DFT results

Calculations on a Ta dopant on a Ti site (Ta_Ti) in TiNiAl5 in R3m (substituted fraction x = 1/4) with DFT (r2SCAN) yield an a-axis length of 2.855 Å, a c of 45.12 Å, a ⟨d_NN⟩ (dopant site, 12-fold coordination) of 2.836 Å and a per-atom volume change ΔV/V_0 of 0.389 %.
With hybrid DFT (HSE06), we obtain for a Bi dopant on a S site (Bi_S) in beta-CuCNS in P63mc (substituted fraction x = 1/8) (remark: doubtful: the moment doesn't fit the electron count, so bands are partly filled on this k-mesh) a calculated widest band gap in the vicinity of the Fermi level of 1.624 eV, a calculated energy separation between the highest filled and lowest empty states of 0.000 eV, a cell spin magnetic moment of 0.802 μ_B and a maximum site-projected spin moment of 0.252 μ_B. Experimentally, undoped CuCNS (P63mc) has a band gap of 3.6 eV.
Calculations on MnP-type WP(010) (9.7 Å thick layer) with hybrid DFT (HSE06) (remark: doubtful: it includes the strain energy of another functional's geometry) yield a γ_surf of 2.26 J/m^2.
Calculations on a vanadium dopant on a Hf site in Al4Hf2NbC6 in R-3m (substituted fraction x = 1/8) with DFT (PBEsol) (remark: doubtful) yield a substitutional energy of 2.09 eV.
Calculations on a free-standing 2D crystal of InSiTe3 with DFT (PBEsol) yield an E_vac − E_CBM of 4.37 eV.
With N12-SX, we obtain for the (110) surface of SrCaAg in I4mm (10.7 Å film) a calculated energy gap of 0.00 eV.
With DFT (PBEsol), we obtain for a Sb dopant on an As site (Sb_As) (site 1 of 2) in Sc8GeAs5 in I-4 (substituted fraction x = 1/10) a DOS within ~0.4 eV of E_F of 0.843 states/eV per atom.
Calculations on PdNi2InSb in P3m1 with DFT (PBEsol) (remark: without LO-TO splitting) yield a highest Γ-point phonon frequency of 275 1/cm.